Crystal	Symmetry	lab value	Functional	V/N [Å^3/atom]
iron boride (Fe7B3)	P6_3mc, #186	-	r2SCAN	9.6
L21 YAu2In	-	volume = 20.58 Å³/atom (diffraction)	r2SCAN	21.0
scandium palladium sulfide (ScPd5S)	P4/mmm, #123	-	r2SCAN	15.7
La3Au7Ge4	C2/m	-	r2SCAN	21.0
Mg8PtGe2	C2/m	-	r2SCAN	19.6
cesium lithium molybdenum fluoride (CsLiMoF6)	C2, #5	-	r2SCAN+U	18.1
intermetallic HoCu4Ag	F-43m, #216	-	r2SCAN	14.6
Ta2W	P-3m1	-	r2SCAN	17.2
C21H40N8O11	P1, #1	-	r2SCAN+rVV10	8.3
RuPS	P2_1, #4	-	r2SCAN	15.1
potassium vanadium sulfide (KVS2)	C2/c, #15	-	r2SCAN+rVV10	25.4
GaSbO3	Pcca	-	r2SCAN	13.4
Mg3Ga	P63/mmc	-	r2SCAN	20.0
K3HTe	Pm-3m, #221	-	r2SCAN+rVV10	29.6
Th3Au4	R-3	-	r2SCAN	24.7
LaCu2SbAs	P4/nmm, #129	-	r2SCAN	20.3
barium palladium antimonide (Ba2Pd5Sb4)	Fmmm, #69	-	r2SCAN+rVV10	24.4
Na2ZrTe2Se	C2/m, #12	-	r2SCAN+rVV10	27.4
potassium silver palladium fluoride (K2AgPdF6)	Fm-3m, #225	-	r2SCAN	15.9
La4MnSi3O13	P6_3, #173	-	r2SCAN+U	13.4
barium niobium oxide (Ba13Nb14O42)	P-1, #2	-	r2SCAN	13.8
niobium palladium telluride (Nb2PdTe6)	C2/m, #12	-	r2SCAN+rVV10	27.3
intermetallic BaPt4Zn6	P-6m2, #187	-	r2SCAN	17.5
intermetallic Hf3Au2Al	Fd-3m, #227	-	r2SCAN	19.1